At the r²SCAN level, In2AlP3 [C2221] shows an a of 5.763 Å, a b of 17.24 Å, a c-axis lattice parameter of 5.756 Å, a ρ of 4.059 g cm⁻³ and an average nearest-neighbor distance of 2.436 Å.
According to r²SCAN, GaAlN2 [R-3m] (at 8 GPa) has an a of 2.894 Å, a c-axis lattice parameter of 14.18 Å, a ρ of 6.040 g cm⁻³, an average nearest-neighbor distance of 2.032 Å, a smallest first-neighbour distance of aluminum of 2.017 Å and a first-shell Al bond distance (max.) of 2.017 Å.
At the r²SCAN level, RhPdZnAl [P4mm, #99] shows an a of 3.021 Å, a c-axis lattice parameter of 5.957 Å, a ρ of 9.213 g cm⁻³, an average nearest-neighbor distance of 2.582 Å, a smallest first-neighbour distance of palladium of 2.626 Å and a first-shell Pd bond distance (max.) of 3.047 Å.
At the r²SCAN level, CuSnBi [F-43m, #216] (at 3 gigapascals) shows an a of 6.539 Å, a ρ of 9.296 g cm⁻³, an average nearest-neighbor distance of 2.831 Å, a smallest first-neighbour distance of copper of 2.831 Å, a first-shell Cu bond distance (max.) of 2.831 Å and a relative change in volume ΔV/V0 of -3.936 %.
As measured, unstrained ZnSnO3 (R3c) has a = 5.262, c = 14.003 Å (powder). According to r²SCAN, LN-type ZnSnO3 (+3% (11-20) biaxial strain) has an a of 5.357 Å, a c-axis lattice parameter of 14.44 Å, a ρ of 6.632 g cm⁻³, an average nearest-neighbor distance of 2.011 Å, a smallest first-neighbour distance of tin of 2.039 Å and a first-shell Sn bond distance (max.) of 2.150 Å.
At the HSE06 level, KGaGeSeS3 [P1, #1] shows an a of 6.385 Å, a b of 6.425 Å, a c-axis lattice parameter of 6.524 Å, a ρ of 2.999 g cm⁻³ and an average nearest-neighbor distance of 2.380 Å.
At the r²SCAN level, Sc3RuAg2 [P4/mmm, #123] (-1% uniaxial deformation along [001]) shows an a of 3.296 Å, a c-axis lattice parameter of 10.26 Å, a ρ of 6.728 g cm⁻³, an average nearest-neighbor distance of 2.860 Å, a smallest first-neighbour distance of silver of 2.942 Å and a first-shell Ag bond distance (max.) of 3.592 Å.
At the HSE06 level, Sc2AlN3 [Immm, #71] (+2.4% uniaxial deformation along [010]) shows an a of 3.050 Å, a b of 4.539 Å, a c-axis lattice parameter of 9.135 Å, a ρ of 4.173 g cm⁻³, an average nearest-neighbor distance of 2.117 Å and a smallest first-neighbour distance of aluminum of 2.080 Å.
At the r²SCAN level, HfTiVN3 [P3m1, #156] (+0.8% (0001) biaxial strain) shows an a of 3.091 Å, a c-axis lattice parameter of 7.286 Å, a ρ of 8.796 g cm⁻³, an average nearest-neighbor distance of 2.139 Å, a smallest first-neighbour distance of hafnium of 2.187 Å and a first-shell Hf bond distance (max.) of 2.218 Å.
According to r²SCAN, HfSnO4 [P21/m] has an a of 5.916 Å, a b of 3.463 Å, a c-axis lattice parameter of 7.195 Å, a ρ of 8.714 g cm⁻³, an average nearest-neighbor distance of 2.044 Å and a β (conventional cell) of 110.9 °.
When TaN (P-62m) is measured, a = 5.191, c = 2.906 Å (ε, hexagonal) and the density is 14.1 g/cm³ (hexagonal, directly measured, not X-ray density). According to r²SCAN, ε-TaN [P-62m, #189] has an a of 5.201 Å, a c-axis lattice parameter of 2.909 Å, a ρ of 14.25 g cm⁻³, an average nearest-neighbor distance of 2.082 Å and an average distance d_avg from Ta to the 3 nearest atoms of 2.123 Å.
According to HSE06, Rb2TiCl4Br2 [I4/mmm, #139] has an a of 7.317 Å, a c-axis lattice parameter of 10.42 Å, a ρ of 3.099 g cm⁻³, an average nearest-neighbor distance of 2.670 Å, a smallest first-neighbour distance of chlorine of 2.332 Å and a first-shell Cl bond distance (max.) of 2.332 Å.
At the PBEsol level, Pt3Ni2Au [P4/mmm] (at 7.5 GPa) shows an a of 2.711 Å, a c-axis lattice parameter of 11.02 Å, a ρ of 18.45 g cm⁻³, an average nearest-neighbor distance of 2.584 Å, a smallest first-neighbour distance of platinum of 2.555 Å and a first-shell Pt bond distance (max.) of 2.844 Å.
At the r²SCAN level, InAl4N2P3 [R3m, #160] (+1% (10-10) biaxial strain) shows an a of 3.638 Å, a c-axis lattice parameter of 45.31 Å, a ρ of 3.268 g cm⁻³, an average nearest-neighbor distance of 2.111 Å, a smallest first-neighbour distance of nitrogen of 1.881 Å and a first-shell N bond distance (max.) of 1.894 Å.
As measured, CuMoO4 (P-1) has a = 4.737, b = 4.872, c = 5.864 Å (crystal structure determination, on the paper's own axes). At the r²SCAN level, CuMoO4-III (remark: not the ground state; doubtful: two programs disagree under PBEsol) shows an a of 4.746 Å.
As measured, FeRh2Sb (I4/mmm) has a = 5.75 Å (tetragonally distorted Heusler, axis of the distorted Heusler cell). At the PBEsol level, FeRh2Sb [I4/mmm] shows an a of 3.986 Å, a c-axis lattice parameter of 7.301 Å, a ρ of 10.98 g cm⁻³ and an average nearest-neighbor distance of 2.702 Å.
At the r²SCAN level, LaCo2Ga5 [Immm] shows an a of 4.010 Å, a b of 6.830 Å, a c-axis lattice parameter of 9.818 Å, a ρ of 7.476 g cm⁻³, an average nearest-neighbor distance of 2.436 Å and an average distance d_avg from Co to the 7 nearest atoms of 2.417 Å.
At the r2SCAN+D3(BJ) level, ReMoS3Te [P3m1, #156] shows an a of 3.199 Å, a c-axis lattice parameter of 12.96 Å, a ρ of 7.317 g cm⁻³, an average nearest-neighbor distance of 2.450 Å, a smallest first-neighbour distance of rhenium of 2.347 Å and a first-shell Re bond distance (max.) of 2.347 Å.
According to r²SCAN, Cd2Zn2Se3Te [R3m, #160] has an a of 4.249 Å, a c-axis lattice parameter of 41.80 Å, a ρ of 5.489 g cm⁻³ and an average nearest-neighbor distance of 2.565 Å.
In experiments on CoSi (P213), a = 4.444 Å (B20) and the density is 6.592 g/cm³ (FeSi type, X-ray). According to r²SCAN, B20 CoSi [P2_13, #198] has an a of 4.383 Å, a ρ of 6.865 g cm⁻³, an average nearest-neighbor distance of 2.293 Å, a smallest first-neighbour distance of cobalt of 2.293 Å and a first-shell Co bond distance (max.) of 2.696 Å.
According to r²SCAN, Sc3InN4 [Pm-3m] (-3% uniaxial strain along [111]) has an a of 4.528 Å, a ρ of 5.473 g cm⁻³, an average nearest-neighbor distance of 2.264 Å, a smallest first-neighbour distance of nitrogen of 2.264 Å, a first-shell N bond distance (max.) of 2.264 Å and a mean lateral strain ε_lat of 0.627 %.
According to HSE06+D3, NOIF4 [I4cm, #108] (at 3 gigapascals) has an a of 6.200 Å, a ρ of 3.777 g cm⁻³, an average nearest-neighbor distance of 1.740 Å and a mean I-site bond distance (CN = 4) of 2.012 Å.
According to HSE06, SnZrCl6 [R-3, #148] (+0.8% uniaxial deformation along [0001]) has an a of 6.646 Å, a c-axis lattice parameter of 18.37 Å, a ρ of 2.996 g cm⁻³, an average nearest-neighbor distance of 2.521 Å, a smallest first-neighbour distance of zirconium of 2.473 Å and a first-shell Zr bond distance (max.) of 2.473 Å.
According to r²SCAN, Mg2SeTe [R-3m] (at 2 GPa) has an a of 3.993 Å, a c-axis lattice parameter of 19.58 Å, a ρ of 4.701 g cm⁻³, an average nearest-neighbor distance of 2.794 Å, a smallest first-neighbour distance of tellurium of 2.890 Å and a first-shell Te bond distance (max.) of 2.890 Å.